Calculated properties

Within r2SCAN, Pd15P2 [R-3] is found to have a formation energy of -0.27 eV/atom. Within r2SCAN, HfMoB [Cmcm] is found to have a formation energy of -0.56 eV/atom. ordered BSe$_{0.5}$S$_{0.5}$ [R3m] was studied in r2SCAN+rVV10, where its electron density-of-states effective mass equals 2.43 m_0, its electron effective mass in the lightest direction equals 0.35 m_0, its electron effective mass in the heaviest direction equals 0.87 m_0, its vertical energy gap from the conduction band edge to the next band up equals 1.02 eV, its density of states effective mass of holes m$_{dh}$ equals 0.86 m_0 and its m$_h$* along the lightest direction equals 0.26 m_0. CuF$_3$ (copper trifluoride) [R$\bar{3}$c] was studied in LDA, where its highest magnetic moment on any atom equals 0.69 μ_B, its μ_0M_s equals 0.00 T and its E(lowest non-FM order) − E(FM) equals -49 meV per magnetic atom. SrSn$_2$F$_6$ [Cmcm] was studied in r2SCAN+rVV10, where its density equals 4.63 g/cm³ and its atomisation energy per atom equals 4.58 eV/atom. Ca$_3$PN [Pm$\bar{3}$m] was studied in r2SCAN, where its formation energy equals -1.22 eV/atom. Na$_2$HgO$_2$ [I4/mmm] was studied in G0W0 with spin-orbit coupling, where its calculated energy gap equals 3.34 eV. In the lab, PdH (Fm-3m) shows a volume of 8.12 Å³/atom (diffraction). PdH (palladium monohydride) [P6$_3$/mmc] was studied in r2SCAN+rVV10, where its V/N equals 8.5 Å3/atom.